DFT results

When Sr2Lu2Cu2Se3S3 (space group Cm) (+3% uniaxial strain along [010]) is calculated with r²SCAN, the static relative permittivity is 15.5.
When AgLiSe3SiTeZn (space group P1, No. 1) is calculated with GGA-PBEsol (remark: doubtful), the static relative permittivity is 10.3.
We ran r2SCAN+D3(BJ)-ATM on LiLa2CuO2Se2 (space group P-4m2) and found that its static relative permittivity is 17.2.
We ran r²SCAN on scheelite-type BaO4W (space group I4_1/a, No. 88) (-3% equibiaxial strain in (001), other strain components zero) and found that its static relative permittivity is 8.9. When unstrained BaO4W (I41/a) is measured, the static permittivity is 8.4 (powder, microwave permittivity measurement).
When Al3AsSb2 (space group Pmm2, No. 25) is calculated with GGA-PBEsol (remark: doubtful), the static relative permittivity is 13.1.
When BiK2Li4Sb (space group Pmm2, No. 25) is calculated with GGA-PBEsol (remark: doubtful), the static relative permittivity is 12.1.
We ran r²SCAN on CdGa2S4 (space group P-42m) and found that its static relative permittivity is 8.8. When CdGa2S4 (I-4) is measured, the static permittivity is 9.6 (along c, 300 K).
When AuBi2K4Rb (space group R-3m, No. 166) is calculated with r²SCAN (remark: doubtful), the static relative permittivity is 14.0.
When monoclinic Ga2S3 (space group Cc, No. 9) (under 2 GPa) is calculated with r²SCAN, the static relative permittivity is 9.4. In the lab, Ga2S3 (γ, F-43m) at ambient pressure shows a static permittivity of 7.5 (298 K, infrared reflectivity).
We ran GGA-PBEsol on O3Sc2 (space group R-3, No. 148) and found that its static relative permittivity is 18.9. In experiments on O3Sc2 (bixbyite, Ia-3), the static permittivity is 14.
We ran GGA-PBEsol on GaInN4Y2 (space group R3m, No. 160) (remark: doubtful) and found that its static relative permittivity is 13.9.
We ran r²SCAN on CaF6MgRb2 (space group Fm-3m, No. 225) and found that its static relative permittivity is 6.9.
We ran r²SCAN on FrGaO2 (space group I-42d, No. 122) ((001) plane strained biaxially by -1.2%) and found that its static relative permittivity is 13.7.
When Mg4N6NbTa (space group Cm, No. 8) (+2.4% equibiaxial strain in (100), other strain components zero) is calculated with r²SCAN, the static relative permittivity is 10.4.
We ran GGA-PBEsol on Sr2Ga2Al2TeS7 (space group Cm) and found that its static relative permittivity is 10.0.
We ran GGA-PBEsol on Al5AsGaN5 (space group R3, No. 146) and found that its static relative permittivity is 11.3.